DFT results

| Crystal | Symmetry | Case | lab value | Functional | Remark | Result |
|---|---|---|---|---|---|---|
| AuHgPbP₂ | Cm, #8 | -1.2% uniaxial deformation along [001] | - | GGA-PBEsol | - | length of lattice vector a 11.32 Å; unit cell dimension b 3.240 Å; unit-cell parameter c 12.40 Å; crystal density 10.15 g/cc; mean nearest-neighbour distance 2.500 Å; minimum first-shell coordination distance d_min of Pb 2.893 Å |
| Na6SiTe | Pmmm | - | - | PET-OMAD-S (machine-learned potential) | - | formation energy from the elements -0.17 eV atom⁻¹ |
| Cu3Ti-type Cu₃Sn | - | -3% uniaxial deformation along [001], cell otherwise fixed | - | PET-OMAD-S (machine-learned potential) | - | strain energy per atom 5.816 meV/atom; uniaxial stress (tension positive) -4.860 GPa |
| CrPAs | C2/m, #12 | - | - | GGA-PBEsol | - | volume per atom 13.4 Å³ per atom |
| Ba₂VRuO₆ | P4/mmm, #123 | under +1.2% shear between [100] and [001] | - | r²SCAN | - | N(E) within ~0.2 eV of EF 0.242 states/eV per atom; highest spin magnetic moment among all atomic sites 1.070 μ_B |
| MnFeSe₂ | P-4m2, #115 | - | - | r²SCAN | doubtful: it includes the strain energy of another functional's geometry | formation energy from the elements -0.26 eV atom⁻¹ |
| LiCuO | Cmme, #67 | - | LiCuO (I4/mmm): volume 11.50 Å³/atom (diffraction) | GGA-PBE | - | volume per atom 12.7 Å³ per atom |
| Cs4CaPb3Br12 | Im-3m | - | - | GGA-PBEsol | - | formation energy from the elements -1.58 eV atom⁻¹ |
| GaSb2PAs2 | I-4m2 | - | - | PET-MAD-S 1.6 (machine-learned potential) | without LO-TO splitting | highest-frequency Γ mode without LO–TO splitting 231 cm^-1 |
| MgZn₂O₃ | Cm, #8 | (001) in-plane biaxial strain of +2% | - | rigid-ion Morse (force field) | - | volume per atom 11.8 Å³ per atom |
| Li3FeP2O8 | P21/m | - | - | PBE+U | - | length of lattice vector a 4.729 Å; unit cell dimension b 5.919 Å; unit-cell parameter c 10.22 Å; conventional unit-cell parameter β 90.50 degrees |
| ordered FeS₀.₅Se₀.₅ | P2₁/m, #11 | -2% uniaxial deformation along [100] | - | GGA-PBEsol | - | highest spin magnetic moment among all atomic sites 2.666 μ_B |
| TiMo₃N₄ | P-3m1, #164 | - | - | LDA | - | volume per atom 9.5 Å³ per atom |
| phenacite-type Ge₃N₄ | - | +0.8% uniaxial deformation along [0001] | unstrained Ge3N4 (Fd-3m): highest zone-centre phonon 854 cm⁻¹ (polycrystal, Raman) | GGA-PBE | without LO-TO splitting | highest-frequency Γ mode without LO–TO splitting 861 cm^-1 |
| PtAu | P4/mmm, #123 | (110) in-plane biaxial strain of -0.5% | - | GGA-PBE | without LO-TO splitting | highest-frequency Γ mode without LO–TO splitting 167 cm^-1 |
| Ru₂NiSi₆ | Immm, #71 | - | - | MACE-MPA-0 (machine-learned potential) | - | shear modulus (VRH average) 41.74 GPa; isotropic Young's modulus in the Voigt–Reuss–Hill (VRH) scheme 116.0 GPa |